Simulation summary

[DFT-HSE06] barium monotelluride (BaTe) (P6₃/mmc): computed Eg^dir = 2.53 eV, computed band gap with SOC = 1.99 eV
[DFT-HSE06] BaV₂TeO₈ (P2₁/c): computed Eg^dir = 3.97 eV
[DFT-HSE06] MgNiHfTi₃O₁₀ (P2/m): computed Eg^dir = 3.55 eV, density = 5.00 g cm⁻³, E_hull (compound itself excluded from the hull) = 42 meV atom⁻¹
[DFT-HSE06] OsAs₂Se (Pnnm): computed Eg^dir = 1.26 eV, computed band gap with SOC = 0.54 eV
[HSE06+D3] Cd4(NO3)F7 (Pcca): computed Eg^dir = 3.55 eV, computed band gap with SOC = 3.55 eV, density = 5.68 g cm⁻³, E_hull (compound itself excluded from the hull) = 22 meV atom⁻¹
[DFT-HSE06] Cu₃TaSeS₃ (R3m): computed Eg^dir = 3.33 eV, computed band gap with SOC = 2.73 eV
[DFT-HSE06] (As₂H₄)(H₂S)₆(As₄S₄)₄ (P1̄): computed Eg^dir = 2.83 eV
[DFT-HSE06] yttrium manganese iron oxide (YMnFeO₄) (P2₁/c): computed Eg^dir = 2.21 eV, density = 4.90 g cm⁻³, E_hull (compound itself excluded from the hull) = 6 meV atom⁻¹
[HSEsol] SiSBr₂ (C2/c): computed Eg^dir = 4.51 eV, density = 2.77 g cm⁻³, E_hull (compound itself excluded from the hull) = 11 meV atom⁻¹; vs experiment: SiSBr2 (phase not stated): density 2.945 g/cm³ (orthorhombic, X-ray density)
[DFT-HSE06] silver pyrotungstate (Ag₂W₂O₇) (P1̄): computed Eg^dir = 2.94 eV
[DFT-HSE06] BN (R3m): computed Eg^dir = 9.42 eV; vs experiment: BN (hexagonal layered, P63/mmc): smallest direct gap 6.36 eV (film, 300 K, photocurrent excitation spectroscopy)
[DFT-HSE06] LiBi3O8 (P21/c): computed Eg^dir = 1.07 eV
[DFT-HSE06] BaTm2Se4 (Pnma) (remark: 4f levels left out): computed Eg^dir = 2.10 eV
[DFT-HSE06] B₂₉C₁₄N₂₉ (Cm): computed Eg^dir = 1.22 eV
[DFT-HSE06] RbNa₂Th₆Mg₈P₈N₆H (I4/mmm): computed Eg^dir = 1.91 eV
[DFT-HSE06] Ruddlesden-Popper SrLa₂Al₂O₇: computed Eg^dir = 4.68 eV, computed band gap with SOC = 4.38 eV
[DFT-HSE06] potassium niobium molybdenum oxide (K₂Nb₄Mo₂O₁₇) (P3̄m1): computed Eg^dir = 3.53 eV, computed band gap with SOC = 3.49 eV, density = 3.88 g cm⁻³, E_hull (compound itself excluded from the hull) = 38 meV atom⁻¹
[DFT-HSE06] Li2MgHf2N4 (P63/mmc): computed Eg^dir = 3.23 eV, computed band gap with SOC = 2.46 eV
[DFT-HSE06] cesium manganese selenide (CsMnSe₂) (C2/c): computed Eg^dir = 1.11 eV
[HSE06+D3] MgSc₂AlO₅F (R3m): computed Eg^dir = 6.16 eV, density = 3.77 g cm⁻³, E_hull (compound itself excluded from the hull) = 118 meV atom⁻¹
[DFT-HSE06] BaZn3(NH2)3ClF4 (P1): computed Eg^dir = 4.70 eV, computed band gap with SOC = 4.62 eV, density = 3.30 g cm⁻³, E_hull (compound itself excluded from the hull) = 79 meV atom⁻¹
[DFT-HSE06] Al₃AsP₂ (Imm2): computed Eg^dir = 2.24 eV, computed band gap with SOC = 2.08 eV
[HSEsol] lanthanum copper oxide (La₁₅CuO₂₄) (I4/m): computed Eg^dir = 2.66 eV, computed band gap with SOC = 2.65 eV, density = 6.42 g cm⁻³, E_hull (compound itself excluded from the hull) = 32 meV atom⁻¹
[DFT-HSE06] indium tungsten selenide (In₈W₇Se₂₂) (P6̄): computed Eg^dir = 0.77 eV, computed band gap with SOC = 0.28 eV
[DFT-HSE06] sodium scandium hafnium sulfide (NaScHf₂S₆) (C2/m): computed Eg^dir = 2.88 eV, computed band gap with SOC = 2.27 eV
[DFT-HSE06] sodium aluminum germanide (NaAlGe) (R3̄m): computed Eg^dir = 0.21 eV, computed band gap with SOC = 0.13 eV
[DFT-HSE06] Si3Te2O12 (R-3): computed Eg^dir = 4.97 eV, computed band gap with SOC = 4.98 eV, density = 3.89 g cm⁻³, E_hull (compound itself excluded from the hull) = 32 meV atom⁻¹
[DFT-r2SCAN] gadolinium bismuth oxide (Gd₄Bi₂O₉) (P3̄m1): computed Eg^dir = 2.84 eV
[DFT-HSE06] wolframite-type gallium orthotantalate: computed Eg^dir = 5.38 eV
[DFT-HSE06] cobalt chromium oxide (Co₂Cr₃O₁₂) (R3̄): computed Eg^dir = 3.17 eV
[DFT-HSE06] RaAg₂GeS₄ (I222): computed Eg^dir = 2.00 eV
[DFT-HSE06] AgInOF₂ (Pnma): computed Eg^dir = 1.95 eV, computed band gap with SOC = 1.77 eV